{"formula": "LaCu2Si3", "sg": "P6/mmm", "xc": "DFT-LDA", "remark": "without LO-TO splitting", "ω_max(Γ) [1/cm]": 360}
{"formula": "monoclinic ordered Zr0.5Ti0.5O2", "sg": "#5", "measured": "Zr0.5Ti0.5O2 (alloy, Pbcn): highest zone-centre phonon 799 cm⁻¹ (Raman spectroscopy)", "xc": "DFT (PBEsol)", "remark": "without LO-TO splitting", "ω_max(Γ) [1/cm]": 654}
{"formula": "orthorhombic strontium peroxide", "sg": "#63", "measured": "SrO2 (I4/mmm): highest zone-centre phonon 865 cm⁻¹ (powder, Raman)", "xc": "HSE06 hybrid DFT", "remark": "without LO-TO splitting", "ω_max(Γ) [1/cm]": 942}
{"formula": "rhombohedral CsClF6", "sg": "#166", "case": "+1% strain applied along the [11-20] axis", "xc": "DFT (PBEsol)", "remark": "without LO-TO splitting", "ω_max(Γ) [1/cm]": 604}
{"formula": "SrMoSe4", "sg": "I41/a", "xc": "PET-OMat-S (machine-learned potential)", "remark": "without LO-TO splitting", "ω_max(Γ) [1/cm]": 339}
{"formula": "trigonal ordered In0.5Ga0.5P", "sg": "#156", "measured": "In0.5Ga0.5P (alloy, F-43m): highest zone-centre phonon 372 cm⁻¹ (infrared transmission)", "xc": "r2SCAN meta-GGA", "remark": "without LO-TO splitting", "ω_max(Γ) [1/cm]": 359}
{"formula": "orthorhombic RuWV4", "sg": "#65", "case": "(001) plane strained biaxially by -1%", "xc": "DFT (PBEsol)", "remark": "without LO-TO splitting", "ω_max(Γ) [1/cm]": 343}
{"formula": "triclinic GaBr2I", "sg": "#2", "case": "P = 2 GPa", "xc": "HSE06+D3", "remark": "without LO-TO splitting", "ω_max(Γ) [1/cm]": 321}